rhombohedral V₂GaC (R3m) by GGA-PBEsol -> E_f -0.59 eV/atom
cubic Cu₅Al (F4̄3m) by HSE -> average volume per atom 13.0 Å3/atom
tetragonal Ba₃CaS₄ (P4/mmm) by LDA -> E_f -2.19 eV/atom
MoIrGeSi (Cmmm) by PBEsol+DMFT -> largest lasting magnetic moment of any d shell in the paramagnetic regime 0.119 μ_B, largest instantaneous d-shell magnetic moment 1.720 μ_B, quasi-particle mass in units of the bare band mass 1.075
cubic K₂PbZnF₆ (Fm3̄m) by HSE -> computed minimum vertical band gap 6.091 eV
V4WRu (Cmmm), -3% biaxial strain in the (001) plane by HSE -> density of states within about 0.2 eV of the Fermi energy 0.388 states/eV per atom, total energy per atom referenced to zero strain 34.41 meV atom⁻¹, direction-averaged in-plane stress σip (positive for tension) -14.14 GPa
tetragonal SrCaLa₄In₂N₂ (I4/mmm) by PET-MAD-S 1.6 (machine-learned potential) (remark: doubtful: the cell and its end members may not have kept one structure) -> enthalpy of mixing ΔH_mix from the P4/mmm end members SrLa₂InN and CaLa₂InN 1.926 meV atom⁻¹
tetragonal Li₅Cu₃ (P4/mmm) by PET-OMAD-S (machine-learned potential) (remark: without LO-TO splitting) -> highest phonon wavenumber at q = 0 (without LO–TO splitting) 372 cm-1
K2PbCl6 (P-3m1) by HISS+SOC (remark: doubtful) -> directional harmonic mean hole mass ⟨1/mh*⟩⁻¹ 1.425 m_e
LaHf2In3 (P4/mmm) by LDA -> computed band gap 0.00 eV
BaRhAu2 (R-3m) by LDA -> average volume per atom 24.0 Å3/atom
CsS (Immm) by GGA-PBEsol -> average volume per atom 40.8 Å3/atom; vs experiment: volume = 43.97 Å³/atom (diffraction)
trigonal MgHg₂Zn₃O₆ (P3m1) by optPBE-vdW -> average volume per atom 14.1 Å3/atom
Ca2Pd3Sb (R-3m) by GGA-PBEsol -> density of states within about 0.2 eV of the Fermi energy 0.478 states/eV per atom, shear modulus (VRH average) 39.83 GPa, E_VRH 105.1 GPa, C11 155.1 GPa, C12 55.78 GPa, C13 69.23 GPa
tetragonal IrCuZnGa (I4̄m2) by PET-OMAD-S (machine-learned potential) -> E_f -0.25 eV/atom
rhombohedral Pt₂Ge₃S₂Se₃ (R3m), pressure: 0.5 GPa by PET-OMat-S (machine-learned potential) (remark: without LO-TO splitting) -> highest phonon wavenumber at q = 0 (without LO–TO splitting) 224 cm-1